Simulation summary

the thallium gallium telluride(101) surface [I4/mcm] (10.5 Å film) was studied in PBEsol, where its theoretical smallest direct gap equals 0.866 eV.

An isolated sheet of BiSb5Te9 [Cm] (2 layers) was studied in PBE+D3(BJ), where its theoretical smallest direct gap equals 0.439 eV.

SnSSe [Cm] was studied in HSE06, where its theoretical smallest direct gap equals 1.508 eV.

In experiments on SiO2 (P42/mnm), the optical gap is 8.75 eV (single crystal, 290 K, optical absorption threshold). silica [Pna2_1] was studied in HSE06@PBE, where its theoretical smallest direct gap equals 7.461 eV.

Measurements on In0.5Al0.5P (zincblende random alloy, F-43m) find a smallest direct gap of 2.6 eV (film, low-temperature optical absorption). CuPt-ordered InAlP2 [R3m] was studied in HSE06@PBE, where its theoretical smallest direct gap equals 2.191 eV.

In experiments on MoO3 (orthorhombic alpha-MoO3, Pnma), the smallest direct gap is 3.2 eV (nanostructure, diffuse reflectance spectroscopy). Within WC, an isolated sheet of ε-molybdenum trioxide (1 layer) is found to have a theoretical smallest direct gap of 2.535 eV.

Within HSE06@PBE, half-Heusler NbRuSb is found to have a theoretical smallest direct gap of 2.415 eV.

Within rVV10, 2H-WTe2 [P63/mmc] is found to have a theoretical smallest direct gap of 0.907 eV.

As measured, ZrO2 (tetragonal, P42/nmc) has a smallest direct gap of 5.87 eV (film, nanostructure, 5 nm layers in Al2O3 nanolaminate, Al2O3 absorption subtracted, optical transmission and reflection). Within HSE06@PBE, the t-zirconia(100) surface (5.4 Å film) is found to have a theoretical smallest direct gap of 4.429 eV.

Experiment gives BP (F-43m) a smallest direct gap of 4.25 eV (film, photo- and electroreflectance). Within HSE06@PBE, wurtzite BP [P63mc] is found to have a theoretical smallest direct gap of 3.597 eV.

In experiments on bulk AlH3 (R-3c), the optical gap is 3.72 eV (powder, UV-vis diffuse reflectance absorption edge). Within HSE06+D3(BJ), the aluminum hydride(010) surface [Pnnm] (7.3 Å film) (remark: doubtful: the cells may differ in a second way, such as a distortion that only some of them made, so their differences needn't come from the stated change) is found to have a theoretical smallest direct gap of 3.842 eV.

The (010) surface of Al4P3As [Cm] (7.9 Å film) was studied in r²SCAN, where its theoretical smallest direct gap equals 1.869 eV.